Crystal	Space group	System	Theory	Remark	Average volume per atom [Å^3/atom]	measured
orthorhombic Ga2AlN2P	No. 44	-	GAM	-	14.4	-
monoclinic NbRh2Al5	No. 8	-	HSE	-	14.9	-
tetragonal SrTaNiAs2	No. 119	-	r²SCAN	-	20.7	-
orthorhombic NbW2Pt2Al4	No. 21	4 GPa	GGA-PBEsol	-	15.1	-
hexagonal CsHgNO3Cl2	No. 194	+1% isotropic strain within the (10-10) plane	MACE-MPA-0 (machine-learned potential)	-	23.7	-
triclinic HfSiGe2O8	No. 2	ordered P-1 structure with 67% unlike-atom pairs	r²SCAN	-	9.7	-
trigonal Fe3Co4Si2	No. 164	-	HSE	doubtful	11.4	-
trigonal NiAg2Al3	No. 156	-	MACE-MPA-0 (machine-learned potential)	-	15.6	-
IrCo2NiGa4	R-3m	-	MACE-MPA-0 (machine-learned potential)	-	12.8	-
trigonal Sr5PbSe6	No. 162	-	MS2	-	30.9	-
cubic dinickel orthosilicate	No. 227	20 GPa	rigid-ion Morse (force field)	-	8.7	Ni2SiO4 (Fd-3m) at ambient pressure: volume = 9.30 Å³/atom (296 K, diffraction)
rhombohedral NaBe4Bi3	No. 166	-	SevenNet-l3i5 (machine-learned potential)	doubtful: it relaxed to a cell whose proportions differ from the given one's by over 8%	21.4	-
PdAg2CuIn2	P3m1	-	SOGGA	-	16.6	-
monoclinic carborundum	No. 11	2.5 GPa	GGA-PBEsol	-	10.3	SiC (R3m) at ambient pressure: volume = 10.35 Å³/atom (diffraction)
monoclinic Ca5CrSe6	No. 12	-	HSE	-	25.1	-
V3Rh2	C2/c	-	HSE	-	13.3	-
Ta2Zn	Fmmm	-	r²SCAN	-	16.8	-
hexagonal Zr3IrCoNiAl3	No. 174	-	GGA-PBEsol	-	16.0	-
rhombohedral ZnInBiTe	No. 160	-	PET-OMAD-S (machine-learned potential)	-	33.0	-
monoclinic Pt2NiCu3	No. 12	-	HSE	-	12.9	-
monoclinic Cu7Sn3	No. 12	+3% [001] uniaxial strain	GGA-PBEsol	-	14.6	-
tetragonal Mn5Ga2Pb	No. 119	-	HSE	not the ground state	18.3	-
tetragonal CoIn3	No. 136	+1.5% [110] uniaxial strain	r²SCAN	-	20.7	unstrained CoIn3 (P42/mnm): volume = 20.68 Å³/atom (diffraction)
monoclinic Hf2PtGe	No. 11	+0.5% isotropic strain within the (001) plane	GGA-PBEsol	-	18.6	-
cubic KAg3HfTe4	No. 215	-	GGA-PBEsol	-	33.8	-
triclinic C9H5N	No. 2	-	PET-MAD-S 1.6+D3(BJ) (machine-learned potential)	-	11.2	volume = 11.28 Å³/atom (120 K, diffraction)
tetragonal Mg3Cd2ZnTe6	No. 115	-	PET-MAD-S 1.6 (machine-learned potential)	-	33.2	-
HfZrW4	F-43m	-	SevenNet-l3i5 (machine-learned potential)	-	18.6	-
orthorhombic ordered Ba0.5Sr0.5PbZnN2	No. 38	-	GGA-PBEsol	-	19.2	-
triclinic C46H44N6O2	No. 2	-	SevenNet-0+D3(BJ) (machine-learned potential)	-	8.7	volume = 9.35 Å³/atom (100 K, diffraction)
ZnSiCl6	R-3	-	PET-MAD-S 1.6 (machine-learned potential)	-	20.4	-
2H-tantalum disulphide	No. 194	-	r2SCAN+D3(BJ)	-	19.6	volume = 19.18 Å³/atom (diffraction)